Computed values

We ran G₀W₀@HSE06 on SnMgSrSe₄ in Fdd2 (r2SCAN+rVV10 optimized structure) and found that its calculated minimum vertical gap between the valence and conduction bands is 3.57 eV.
When δ-TaN in Fm-3m is calculated with LDA, the atomic volume is 10.3 A^3/atom. Experimentally, TaN (P6/mmm) has a volume of 11.28 Å³/atom (diffraction).
When tetragonal LaOCl in P4/nmm is calculated with HSE06+D3, the ΔHf is -3.46 eV per atom. As measured, it has a formation enthalpy of -1018.8 kJ/mol (tetragonal, 298 K).
We ran B3LYP on antifluorite Na₂Se (r2SCAN+rVV10 optimized structure) and found that its calculated minimum vertical gap between the valence and conduction bands is 3.46 eV.
When MoCdTeO₆ in P4̄2₁m is calculated with PBE+U, the atomic volume is 15.0 A^3/atom. In experiments on it, the volume is 14.07 Å³/atom (293 K, diffraction).
We ran r²SCAN0 on Ti3O5(OH)2 in C2/m and found that its cell parameter a is 16.058 angstrom, its unit-cell edge length b is 3.712 angstrom, its cell length c is 9.359 angstrom and its lattice angle β is 99.05 deg.
When sylvanite AuAgTe₄ is calculated with r²SCAN+rVV10, the ΔHf is -0.08 eV per atom.
We ran B3LYP on GaYBa₂Te₅ in Cmc2₁ (r2SCAN+rVV10 optimized structure) and found that its calculated E_gap is 1.42 eV. Experiment gives it a band gap of 1.08 eV (powder, diffuse reflectance).
We ran LDA on α-Bi₂O₅Se and found that its ε∞ is 5.40.
We ran PBE on Ag₂NbS₈P₂ in Pnma and found that its cell parameter a is 12.511 angstrom, its unit-cell edge length b is 26.872 angstrom and its cell length c is 6.891 angstrom. When it is measured, a = 12.219, b = 26.372, c = 6.752 Å (diffraction, on the paper's own axes).
When orthorhombic GeS2 in Fdd2 is calculated with RPBE (remark: it relaxed far from the starting structure), the ΔHf is -0.32 eV per atom. As measured, GeS2 (P21/c) has a formation enthalpy of -125 kJ/mol (at 298 K, by fluorine bomb calorimetry).
We ran HSE06 on ZnBa₃Sb₂O₉ in P6₃/mmc and found that its calculated minimum vertical gap between the valence and conduction bands is 4.21 eV.
We ran HSE06 on perovskite SrGeO₃ (remark: of the electrons alone, at long wavelengths) and found that its refractive index (RI) is 2.00 and its optical anisotropy Δn is 0.000.
We ran RPBE on CaV2O6 in C2/m (remark: it relaxed far from the starting structure) and found that its cell parameter a is 11.043 angstrom, its unit-cell edge length b is 3.687 angstrom, its cell length c is 7.310 angstrom and its lattice angle β is 100.03 deg. In the lab, it shows a = 10.063, b = 3.674, c = 7.04 Å (powder, synchrotron X-ray diffraction, on the paper's own axes).
When BiCsGeS₄ in P2₁/c is calculated with revPBE+D3, the ΔHf is -0.73 eV per atom.
We ran LAK on half-Heusler BiPtLu and found that its longitudinal wave velocity vl is 3.42 km/s, its shear sound velocity is 1.85 km/s and its Debye temperature TD is 209 K. In experiments on it, the Debye temperature is 190 K (cubic half-Heusler, calorimetric, specific heat).